Computed values

* α-quartz SiO2: r²SCAN+D4 formation energy -3.09 eV atom⁻¹ [expt.: formation enthalpy -217.5 kcal/mol (α-quartz, rotating-bomb calorimetry)]
* Nb1 O4 Ti1 (I-4m2, #119): DFT (LDA) (remark: doubtful: it includes the strain energy of another functional's geometry) formation energy -3.13 eV atom⁻¹
* WZ GaAs: PET-OMAD-S (machine-learned potential) formation energy -0.31 eV atom⁻¹ [expt.: GaAs (F-43m): formation enthalpy -71 kJ/mol (298 K)]
* Cl2 K2 Na2 O1 (I4/mmm, #139): PBE+D3(BJ) (remark: doubtful: it includes the strain energy of another functional's geometry) formation energy -1.59 eV atom⁻¹
* Ag2 Cr1 F6 (P-3m1, #164): PBE+U formation energy -2.07 eV atom⁻¹
* TiWAl2 (P4/mmm): DFT (PBE) formation energy -0.14 eV atom⁻¹
* As2 Ga3 P1 (P3m1, #156): DFT (PBE) formation energy -0.36 eV atom⁻¹
* ordered Sc0.5Al0.5N (I41/amd, #141): DFT (PBE) formation energy -1.52 eV atom⁻¹
* K1 Nb1 O3 (Amm2, #38), Amm2 symmetry before relaxation: MACE-MPA-0 (machine-learned potential) formation energy -2.60 eV atom⁻¹ [expt.: formation enthalpy -1336 kJ/mol (orthorhombic perovskite, powder, 298 K, oxide melt solution calorimetry with thermochemical cycle)]
* O6 Sn1 Sr2 Ti1 (Pmm2, #25): MACE-MPA-0 (machine-learned potential) formation energy -2.81 eV atom⁻¹
* ordered Sc0.8Al0.2N (I4/mmm, #139): SevenNet-l3i5+D3(BJ) (machine-learned potential) formation energy -1.90 eV atom⁻¹
* CoPtIr2Si4 (Pm): DFT (PBEsol) (remark: doubtful: it includes the strain energy of another functional's geometry) formation energy -0.69 eV atom⁻¹
* nickeline (NiAs) (P63/mmc, #194): PW91 formation energy -0.20 eV atom⁻¹ [expt.: formation enthalpy -72 kJ/mol, or -0.373 eV/atom (hexagonal, 298 K)]
* K3Co2F9 (P63/mmc): PBE+U formation energy -2.63 eV atom⁻¹
* Fe3 Mn1 Pd2 Pt2 (Pmmm, #47): LAK (remark: doubtful: it includes the strain energy of another functional's geometry) formation energy -0.19 eV atom⁻¹
* β-V2N (P-31m): SevenNet-0 (machine-learned potential) formation energy -1.00 eV atom⁻¹ [expt.: formation enthalpy -264.5 kJ/mol, or -0.9138 eV/atom (298 K)]
* O4 Rh1 Sr2 (I4/mmm, #139): DFT (PBE) formation energy -1.98 eV atom⁻¹
* ordered Hg0.5Mg0.5Se (P3m1, #156): DFT (r2SCAN) formation energy -0.85 eV atom⁻¹
* SnGe3Si2As8 (Pm): DFT (PBEsol) formation energy 0.17 eV atom⁻¹
* Ge1 Pb1 (F-43m, #216): DFT (r2SCAN) formation energy 0.22 eV atom⁻¹
* Al4HfC4 (P-3m1): DFT (PBE) formation energy -0.34 eV atom⁻¹
* ordered Sn0.5Si0.5HfO4 (Immm, #71): MACE-MPA-0 (machine-learned potential) formation energy -2.91 eV atom⁻¹
* Rb3NiF5 (P4/mbm): PBE+U formation energy -2.60 eV atom⁻¹
* Cs1 Ni2 O18 P6 (C2/m, #12): PBE+U formation energy -2.42 eV atom⁻¹
* N2 Ti1 V1 W2 (C2221, #20): MS2 (remark: doubtful: it includes the strain energy of another functional's geometry) formation energy -0.66 eV atom⁻¹
* ordered ZrRuAs0.5P0.5 (P-6, #174): MACE-MPA-0 (machine-learned potential) formation energy -0.98 eV atom⁻¹
* ordered ZnS0.6Te0.4 (R3m, #160): DFT (LDA) formation energy -0.66 eV atom⁻¹
* Ge2 Mg1 O6 Sn3 (P4mm, #99): rev-vdW-DF2 formation energy -1.52 eV atom⁻¹
* ordered LiTa0.5Nb0.5O3 (C2/m, #12): r²SCAN+rVV10 formation energy -2.84 eV atom⁻¹
* Pt2GeSi (Pmc21): DFT (r2SCAN) (remark: doubtful: it includes the strain energy of another functional's geometry) formation energy -0.57 eV atom⁻¹
* Cu1 In1 O2 (R3m, #160): DFT (PBE) (remark: doubtful: it includes the strain energy of another functional's geometry) formation energy -0.87 eV atom⁻¹
* rock-salt VC: DFT (LDA) formation energy -0.54 eV atom⁻¹ [expt.: formation enthalpy -100.83 kJ/mol (298 K)]